Calculated properties

LDA run on fluorite-type platinum dialuminide, -3.6% uniaxial strain along [001], other dimensions held finished: density of states within about 0.2 eV of the Fermi level = 0.382 states/eV per atom, mean Fermi velocity = 9.987 10⁵ m/s, energy relative to the unstrained cell = 14.00 meV/atom, uniaxial stress, positive in tension = -7.631 GPa
rMS-RPBEl run on tetragonal Ti2Au4Ni2B (space group I4/mmm) finished: density of states within about 0.2 eV of the Fermi level = 0.932 states/eV per atom, spin polarisation near the Fermi level = 17.47 %, largest spin moment on one atom = 1.089 μB
LDA (VWN) run on AgZr2Al (space group P4/mmm) finished: density of states within about 0.2 eV of the Fermi level = 0.831 states/eV per atom, mean Fermi velocity = 3.544 10⁵ m/s
r2SCAN+D4 run on tetragonal Au3AsTe4 (space group I-42m), +2.25% biaxial strain in the (001) plane finished: density of states within about 0.2 eV of the Fermi level = 0.412 states/eV per atom, energy relative to the unstrained cell = 3.369 meV/atom, mean in-plane stress, positive in tension = 0.770 GPa
WC run on orthorhombic Ag2CuAl (space group Imm2), on the lattice of Ag2CuIn finished: density of states within about 0.2 eV of the Fermi level = 0.311 states/eV per atom, mean Fermi velocity = 11.34 10⁵ m/s
TPSS run on AlB2-type zirconium diboride, +6.75% shear strain between [11-20] and [1-100] finished: density of states within about 0.2 eV of the Fermi level = 0.099 states/eV per atom, energy relative to the unstrained cell = 38.31 meV/atom, shear stress = 17.62 GPa
GGA-PBEsol run on Nb2W5 (space group R-3m) finished: density of states within about 0.2 eV of the Fermi level = 0.396 states/eV per atom
r²SCAN run on tetragonal SrAgZnGa2 (space group I-4m2) finished: density of states within about 0.2 eV of the Fermi level = 0.425 states/eV per atom, Drude plasma energy (mean over directions) = 5.796 eV, Drude plasma energy (in the basal plane) = 5.430 eV, Drude plasma energy (along c) = 6.465 eV, resistivity times mean free path, ρλ (mean over directions) = 12.23 10⁻¹⁶ Ω m², resistivity times mean free path, ρλ (in the basal plane) = 12.58 10⁻¹⁶ Ω m²
LDA run on Hf2SSe2Te (space group P3m1) finished: density of states within about 0.2 eV of the Fermi level = 0.223 states/eV per atom
TPSS run on L10 NiFe (space group P4/mmm), +3.6% shear strain between [001] and [100] finished: density of states within about 0.2 eV of the Fermi level = 0.606 states/eV per atom, mean Fermi velocity = 4.750 10⁵ m/s, spin polarisation near the Fermi level = -43.70 %, largest spin moment on one atom = 2.634 μB, energy relative to the unstrained cell = 6.325 meV/atom, shear stress = 5.064 GPa; vs expt.: unstrained NiFe (alloy, Fm-3m): ordered moment 2.6 μB (for Fe, neutron diffuse scattering)
r²SCAN run on monoclinic Y2Fe2CSi2 (space group C2/m), at 1.5 GPa finished: density of states within about 0.2 eV of the Fermi level = 0.429 states/eV per atom
HSE run on trigonal Si2GeSn (space group P3m1), -2% biaxial strain in the (10-10) plane finished: density of states within about 0.2 eV of the Fermi level = 0.049 states/eV per atom